Computed values

We ran BEEF-vdW on the Y-Ni-Al-Ga compound Y<sub>6</sub>Ni<sub>6</sub>AlGa<sub>2</sub> (No. 71) (remark: doubtful: it includes the strain energy of another functional's geometry) and found that its ΔE<sub>mix</sub> vs. Immm Y<sub>2</sub>Ni<sub>2</sub>Ga and Immm Y<sub>2</sub>Ni<sub>2</sub>Al is -0.434 meV atom⁻¹.

When ThCr2Si2-type SrCo<sub>2</sub>Si<sub>2</sub> (No. 139) is calculated with BLYP, the density of electronic states g(E) within roughly 0.2 eV on either side of the Fermi level is 0.440 states/eV per atom.

When the point defect I<sub>Ca</sub>[0] in calcium cadmium iodide (CaCdI<sub>4</sub>) (No. 12) (periodic cell with 36 atoms) is calculated with rVV10, the net magnetic moment of the simulation cell (spin only) is 3 Bohr magnetons and the largest local magnetic moment (spin contribution) is 1.063 Bohr magnetons.

We ran r2SCAN+rVV10 on the (110) face of Sc-Fe-Al compound ScFeAl<sub>2</sub> (No. 123) (6.2 Å slab) and found that its vacuum work function is 3.94 eV.

We ran HSE06 on a thin film exposing the (100) face of ordered Cd<sub>0.5</sub>Hg<sub>0.5</sub>S (parent-cubic {110} orientation, with a thickness of about 10 Å) and found that its E<sub>vac</sub> − E<sub>CBM</sub> is 4.36 eV.

We ran EAM (force field) on the (100) face of Pd-Au-Cu compound Pd<sub>3</sub>Au<sub>3</sub>Cu<sub>2</sub> (No. 71) (3.9 Å slab) and found that its surface energy per unit area is 1.43 J/m2.

We ran PBEsol on ThCr2Si2-type NdCo2P2 and found that its density of electronic states g(E) within roughly 0.2 eV on either side of the Fermi level is 1.704 states/eV per atom, its spin polarization near the Fermi level is 74.44 % and its largest local magnetic moment (spin contribution) is 3.103 Bohr magnetons. Measurements on it find an ordered moment of 2.78 μB (for Nd, 2 K, neutron powder diffraction).

When La3VAlS7 (P63) is calculated with PBE0 (remark: not the ground state), the calculated max. energy gap near E<sub>F</sub> is 2.711 eV, the calculated energy separation between the highest filled and lowest empty states is 2.711 eV and the largest local magnetic moment (spin contribution) is 2.518 Bohr magnetons.

We ran SevenNet-l3i5+D3(BJ) (machine-learned potential) on cesium silver cobalt iodide (Cs<sub>2</sub>AgCoI<sub>6</sub>) (No. 164) and found that its polycrystalline shear modulus in the Voigt-Reuss-Hill approximation is 3.33 GPa, its Hill-averaged Young's modulus is 9.19 GPa, its C11 is 24.74 GPa, its C12 is 11.85 GPa, its C13 is 6.44 GPa and its C33 is 19.27 GPa.

We ran rev-vdW-DF2 on the (010) face of CuGe<sub>2</sub>P<sub>3</sub> (No. 44) (11.3 Å slab) and found that its density of electronic states g(E) within roughly 0.2 eV on either side of the Fermi level is 0.157 states/eV per atom.

We ran HSE06 on the point defect Se<sub>Te</sub> (next to 1 Ba, 2 Ca and 3 Sr) in barium strontium calcium telluride (BaSr<sub>2</sub>CaTe<sub>4</sub>) (No. 10) (1-in-16 replacement) and found that its calculated max. energy gap near E<sub>F</sub> is 2.373 eV and its calculated energy separation between the highest filled and lowest empty states is 2.373 eV.

When Ge substituting for Si in Sc3SiTe2 (C2/m) (1 in 6) is calculated with r²SCAN, the density of electronic states g(E) within roughly 0.4 eV on either side of the Fermi level is 0.406 states/eV per atom.

When the point defect Al<sub>Ga</sub> in titanium gallium phosphide (Ti<sub>6</sub>Ga<sub>2</sub>P) (No. 189) (1-in-6 replacement) is calculated with HSE06, the density of electronic states g(E) within roughly 0.4 eV on either side of the Fermi level is 0.616 states/eV per atom.

We ran optPBE-vdW on the point defect Va<sub>Fr</sub>[0] in FrNbOBr<sub>4</sub> (No. 5) (periodic cell with 35 atoms) and found that its net magnetic moment of the simulation cell (spin only) is 1.002 Bohr magnetons and its largest local magnetic moment (spin contribution) is 0.362 Bohr magnetons.

When the (001) face of nickel platinum fluoride (Ni<sub>2</sub>PtF<sub>8</sub>) (No. 12) (4.2 Å slab) is calculated with PBEsol (remark: not the ground state), the IP is 6.62 eV.

We ran rev-vdW-DF2 on the point defect Va<sub>Al</sub>[0] (4-fold site) in aluminum tantalum carbide (Al<sub>4</sub>Ta<sub>2</sub>C<sub>5</sub>) (No. 12) (33-atom host supercell, chemical potentials taken from the elemental phases) (remark: doubtful: it includes the strain energy of another functional's geometry) and found that its ΔE<sub>f</sub> is 4.39 eV.

When the (11-20) face of NiAs-type IrSb (12.0 Å slab) is calculated with r²SCAN, the density of electronic states g(E) within roughly 0.2 eV on either side of the Fermi level is 0.393 states/eV per atom.

We ran PBEsol+DMFT on the point defect Fe<sub>Ir</sub>[0] in iron iridium silicide (Fe<sub>3</sub>IrSi<sub>4</sub>) (No. 146) (periodic cell with 32 atoms) and found that its maximum PM-phase persistent d-shell moment is 0.431 Bohr magnetons and its maximum equal-time d-shell moment is 1.664 Bohr magnetons.

When the point defect Va<sub>Cu</sub>[0] in Sc-Pd-Cu-Ga compound Sc<sub>4</sub>PdCu<sub>2</sub>Ga (No. 166) (32-atom host supercell, chemical potentials taken from the elemental phases) is calculated with PBEsol, the ΔE<sub>f</sub> is 1.04 eV.

When the point defect Ta<sub>Sn</sub>[0] in Ti-Ta-Sn compound Ti<sub>2</sub>TaSn (No. 131) (periodic cell with 32 atoms) is calculated with r²SCAN, the mean radial shift ⟨Δr⟩ of the defect's first neighbours (negative if inward) is -0.073 Å and the maximum host-atom displacement is 0.093 Å.

We ran r²SCAN on Sr<sub>4</sub>PoS<sub>3</sub> (No. 221) and found that its m<sub>e</sub>* is 0.39 m₀.

We ran PBEsol on NbMoWCrN2 (P4mm) and found that its density of electronic states g(E) within roughly 0.4 eV on either side of the Fermi level is 0.490 states/eV per atom, its spin polarization near the Fermi level is 18.94 %, its largest local magnetic moment (spin contribution) is 1.848 Bohr magnetons and its ΔE<sub>mix</sub> vs. P4mm NbMo<sub>2</sub>CrN<sub>2</sub> and P4mm NbW<sub>2</sub>CrN<sub>2</sub> is -9.323 meV atom⁻¹.

When the point defect Nb<sub>Cd</sub> in wurtzite CdSe (with 25% niobium) is calculated with GAM (remark: doubtful: the moment doesn't fit the electron count, so bands are partly filled on this k-mesh), the net magnetic moment of the simulation cell (spin only) is 2.831 Bohr magnetons and the largest local magnetic moment (spin contribution) is 1.981 Bohr magnetons.

When the point defect Va<sub>Mg</sub>[0] (next to 2 Ag, 5 La, 4 Mg and 1 Rh) in Mg-La-Rh-Ag compound Mg<sub>4</sub>La<sub>2</sub>RhAg (No. 38) (32-atom host supercell, chemical potentials taken from the elemental phases) is calculated with PBEsol, the ΔE<sub>f</sub> is 1.63 eV.